| crystal | symmetry | system | functional | remark | result | experimental value |
|---|---|---|---|---|---|---|
| InAlAsN | Pmm2 | - | DFT (PBE) | - | formation enthalpy -0.24 eV atom⁻¹ | - |
| Cd5ZnP2BiAs | Amm2 | - | DFT (PBEsol) | - | formation enthalpy 0.08 eV atom⁻¹ | - |
| Cu2ReBr6 | - | 2D sheet | DFT (PBEsol) | - | conduction band minimum below the vacuum level 4.88 eV | - |
| ordered In0.5Al0.5Sb | Cm, #8 | - | DFT (PBEsol) | - | formation enthalpy 0.01 eV atom⁻¹ | - |
| Al3As2Sb | P3m1, #156 | - | DFT (PBEsol) | - | theoretical band gap E_g 0.36 eV | - |
| ordered Si0.875Ge0.125 | P-43m, #215 | - | GFN1-xTB (tight binding) | - | cell volume per atom 22.3 Å³/atom | - |
| YScO3 | P63/mmc | -1.5% biaxial strain in the (0001) plane | DFT (PBE) | - | electron effective mass 0.89 m0 | - |
| Ni3CuAl4 | R-3m, #166 | ε_biax = +2% in the (0001) plane, all other strains zero | EAM (force field) | - | strain-induced change in total energy 5.367 meV atom⁻¹; ⟨σ_∥⟩ (tension positive) 2.998 GPa | - |
| BaPbZr2O6 | Pmm2, #25 | +1% uniaxial deformation along [001] | PET-OMat-S (machine-learned potential) | - | strain-induced change in total energy 0.773 meV atom⁻¹; uniaxial stress (+ tensile, − compressive) 1.617 GPa | - |
| CrPtSe4 | P-3m1, #164 | - | rev-vdW-DF2 | - | N(E) within ~0.2 eV of E_F 0.375 states/eV per atom; spin polarization near the Fermi level 57.34 %; highest spin magnetic moment among all atomic sites 2.711 μB | - |
| In3P2As | Cm, #8 | - | HSE06@PBE | - | theoretical band gap E_g 0.91 eV | - |
| rock-salt ScS | Fm-3m | -1% biaxial strain in the (001) plane | WC | - | cell volume per atom 16.9 Å³/atom | unstrained ScS (Fm-3m): volume 17.23 Å³/atom (diffraction) |
| SbTaS4 | Cm | - | PBE+D3(BJ) | - | minimum first-shell coordination distance d_min of Ta 2.398 Å; maximum first-shell bond length around tantalum 2.508 Å | - |
| ZnGeO3 | C2/c, #15 | +1.2% uniaxial deformation along [001] | rigid-ion Morse (force field) | - | cell volume per atom 13.4 Å³/atom | - |
| Te | C2/m, #12 | - | DFT (PBE) | - | mean carrier speed at the Fermi energy 6.325 10⁵ m/s | - |
| MgCaCl2Br2 | Cm, #8 | - | DFT (LDA) | doubtful: it includes the strain energy of another functional's geometry | formation enthalpy -2.20 eV atom⁻¹ | - |